NiSi, (001) film, about 9 Å thick; DFT-PBEsol; lattice parameter along the a axis: 4.468 Å; lattice constant b: 4.468 Å; average nearest-neighbor distance ⟨d_NN⟩: 2.308 Å; out-of-plane distance between the outermost atoms: 7.632 Å
Cd2SSe(10-10) (#186), t_film = 3.7 Å; DFT-PBEsol; electron affinity (EA): 3.98 eV
Li3Cl2I(110) (#139), t_film = 13.7 Å; DFT-r2SCAN (remark: doubtful); average nearest-neighbor distance ⟨d_NN⟩: 2.519 Å; min. internuclear distance: 2.372 Å
InGaAsP(010) (#26), t_film = 7.2 Å; PW91; ionization potential (IP): 4.93 eV
orthorhombic ZnSb; MACE-MPA-0 (machine-learned potential); formation energy per atom: -0.02 eV atom⁻¹ [experiment: formation enthalpy = -4.552 kcal/mol, or -0.0987 eV/atom (298 K)]
ZrSnGe4Si2O16 (#8); DFT-PBE; electron effective mass m*: 0.31 mₑ
Ge2P2Te (#164), isolated sheet, 3 layers thick; rSCAN; electronic density of states near the Fermi level (within about 0.2 eV): 0.400 states/eV per atom
MgZnSiGeO6 (#146); DFT-PBE (remark: doubtful); hole effective mass m_h* harmonically averaged over directions: 2.917 mₑ
wurtzite ZnO(10-10) (#186), t_film = 5.7 Å; PBE+D4; electron affinity (EA): 4.58 eV [experiment: electron affinity = 4.6 eV (single crystal, (10-10) face, sputtered and annealed, extrapolated to time zero after annealing, ARUPS)]
Mg2Pb, (110)-oriented slab, approx. thickness 10 Å, Sn instead of the outermost Pb; DFT-PBE; ionization potential (IP): 3.60 eV
TlBi2 (#191); PET-OMAD-S (machine-learned potential); formation energy per atom: -0.04 eV atom⁻¹
Cd2Zn2S3Te (P3m1), (11-20) surface, 4.0 Å film; DFT-PBEsol; ionization potential (IP): 6.03 eV
Cr2In(110) (#139), t_film = 6.4 Å; DFT-r2SCAN; work function: 4.60 eV
NaCl-type SnSe; DFT-PBE; volume per atom: 27.7 Å3/atom [experiment: volume = 27.27 Å³/atom (diffraction)]
VWSi4(010) (#65), t_film = 11.7 Å; r2SCAN+rVV10; electronic density of states near the Fermi level (within about 0.2 eV): 0.538 states/eV per atom
IrCoAl2 (Fm-3m), (110) surface, 16.5 Å film; DFT-PBEsol; work function: 4.99 eV
Ti2VFe3 (#164); PET-OMat-S (machine-learned potential); compression modulus: 188 GPa
zinc blende GaP; HSE06@PBE; calculated minimum vertical band gap: 2.403 eV [experiment: smallest direct gap = 2.76 eV (300 K)]
PdAuSn8(010) (#21), t_film = 11.7 Å; DFT-PBEsol (remark: doubtful: it includes the strain energy of another functional's geometry); surface energy per unit area: 0.49 J/m^2
Hf2ZrTi2N5 (#44); DFT-PBEsol; electronic density of states near the Fermi level (within about 0.4 eV): 0.364 states/eV per atom
Mg2CdZnS4 (R3m), P substituting for S (next to 3 Mg and 1 Zn), 1 in 16; DFT-r2SCAN (remark: doubtful); ΔE_sub: 3.48 eV
HfTiN2 (#187); SevenNet-0 (machine-learned potential); formation energy per atom: -1.72 eV atom⁻¹
CdZnW2O8 (#3); DFT-PBE; electron effective mass m*: 1.94 mₑ
Ti3VSi2C2 (#156), neutral vacancy on the C sublattice (v_C) (next to 3 Ti and 3 V), 32-atom cell, μ_i = μ_i(pure element); SevenNet-l3i5 (machine-learned potential); formation energy E_f: 2.42 eV
SiGe (#119), neutral vacancy on the Si sublattice (V_Si) (next to 4 Si), 30-atom supercell at -0.8% equibiaxial strain parallel to (001), Ge-rich growth conditions; PET-OMat-S (machine-learned potential); formation energy E_f: 3.30 eV
MgZn4S5 (#160); LDA+U; calculated E_gap: 2.45 eV
IrNiSi2(110) (#26), t_film = 8.7 Å; PW91; electronic density of states near the Fermi level (within about 0.2 eV): 0.423 states/eV per atom
Mg5S3Te2 (I-4m2), (100) surface, 6.4 Å film; DFT-PBE; surface energy per unit area: 0.44 J/m^2
HfTaC2(110) (#123), t_film = 9.0 Å; DFT-PBEsol; average nearest-neighbor distance ⟨d_NN⟩: 2.185 Å; slab thickness between the outermost nuclei: 6.849 Å; min. internuclear distance: 2.061 Å
TiNi2AuZn2 (#99); PET-OMat-S (machine-learned potential); formation energy per atom: -0.30 eV atom⁻¹
SiC (#51), Al at the Si position (Al_Si) (next to 4 C), 1 out of 16; GFN1-xTB (tight binding); electronic density of states near the Fermi level (within about 0.4 eV): 0.083 states/eV per atom
W2MoSi6 (#71); PET-OMAD-S (machine-learned potential); lowest q = 0 optical phonon frequency ν_opt (minus sign if imaginary): 130.7 1/cm